Calculated properties

According to PBEsol, CoAl₄ (space group I4/mmm) (under +1.12% shear between [110] and [001]) has a density of states within about 0.2 eV of the Fermi level of 0.432 states/eV per atom, a Drude plasma energy (mean over directions) of 6.597 eV, a resistivity times mean free path, ρλ (mean over directions) of 9.215 10⁻¹⁶ Ω m², an energy relative to the unstrained cell of 0.301 meV/atom and a shear stress of 0.592 GPa.
According to r2SCAN-L, CoMn₃B₂ (space group Fmm2) has a calculated band gap of 0.00 eV.
According to PET-OMAD-S (machine-learned potential), Ruddlesden-Popper dibarium stannate (space group I4/mmm) (uniaxial strain ∥ [001]: +0.5%) has a volume of 16.3 Å³/atom. In experiments on unstrained Ba2SnO4 (I4/mmm), the volume is 16.17 Å³/atom (diffraction).
According to r2SCAN+SOC, CuAl₃ (space group C2/c) has a density of states within about 0.2 eV of the Fermi level of 0.332 states/eV per atom.
According to PBEsol, RbFe₂As₂ (space group I4/mmm) has a volume of 19.7 Å³/atom.
At the r2SCAN level, CsBaSb (space group P4/nmm) shows a density of 3.975 g/cm³, a mean distance to the nearest neighbour of 3.696 Å, a lattice constant a of 6.104 Å, a lattice constant c of 8.789 Å and a mean distance from the Sb site to its 4 nearest neighbours of 3.537 Å.
At the r2SCAN level, CsHS (space group P21/m) (-1% biaxial strain in the (010) plane) (remark: without LO-TO splitting) shows a top optical phonon of 2663 cm-1.
At the MACE-MPA-0 (machine-learned potential) level, KGeSb (space group P6₃mc) (remark: without LO-TO splitting) shows a top optical phonon of 186 cm-1.
At the PBEsol level, ordered Zr₁.₅Hf₀.₅Cu (space group P4/mmm) shows a volume of 18.4 Å³/atom.
According to PBEsol, Li₂GaAlO₄ (space group I4̄) has a static permittivity of 6.5.
At the PBEsol level, NaScAg2Cl6 (space group R3) shows a hole mass (harmonic mean over directions) of 2.129 m_e, a shear modulus (Hill average) of 8.17 GPa, a Young's modulus (Hill average) of 22.69 GPa, an elastic constant C11 of 47.49 GPa and an elastic constant C12 of 31.08 GPa.
At the HSE06 level, GeSi₅ (space group P3m1) (-2.25% biaxial strain parallel to (0001), zero out-of-plane strain) shows a calculated band gap of 0.93 eV.